Simulation summary

## CdSiAs2 (R3m), biaxial ε∥ = +2.4%, (0001) plane
DFT-PBE results
DOS near EF (about ±0.2 eV): 0.264 states/eV per atom

## CoNi3 (P4/mmm)
WC results
DOS near EF (about ±0.2 eV): 1.512 states/eV per atom
average Fermi velocity: 1.903 10⁵ m/s
spin polarisation of the electronic states near the Fermi level: -79.63 %
highest spin magnetic moment among all atomic sites: 1.846 μ_B
measured: CoNi3 (alloy, Fm-3m): ordered moment = 1.9 μB (for Co, neutron diffuse scattering)

## rock-salt TaC (Fm-3m)
DFT-PBE results
DOS near EF (about ±0.2 eV): 0.319 states/eV per atom
average Fermi velocity: 9.526 10⁵ m/s

## Sn (Pm-3m)
DFT-r2SCAN results
DOS near EF (about ±0.2 eV): 0.549 states/eV per atom
average Fermi velocity: 13.57 10⁵ m/s
modulus of rigidity (Hill average): 16.79 GPa
modulus of elasticity (Hill average): 45.62 GPa
elastic stiffness constant C11: 124.0 GPa
elastic stiffness constant C12: 18.41 GPa
measured: Sn (I41/amd): shear modulus = 18.4 GPa (cast), Young's modulus = 49.9 GPa (cast)